{"compound": "cubic BAs", "space_group": "F-43m, #216", "method": "PBEsol, at 300 K with vibrations, on the crystal relaxed again in that", "volume [Å³/atom]": 13.7, "experiment": "volume = 13.63 Å³/atom (diffraction)"}
{"compound": "dimorphite (As4S3)", "space_group": "Pnma, #62", "method": "r2SCAN", "cohesive energy [eV per atom]": 3.03}
{"compound": "diopside (CaMgSi2O6)", "method": "PET-OMAD, Reuss's bound at 300 K, on a structure that the potential relaxed and DFT didn't", "bulk modulus [GPa]": 93, "experiment": "bulk modulus = 113 GPa (clinopyroxene, elasticity measurement)"}
{"compound": "crednerite CuMnO2", "method": "PBE0", "computed least direct gap [eV]": 3.35}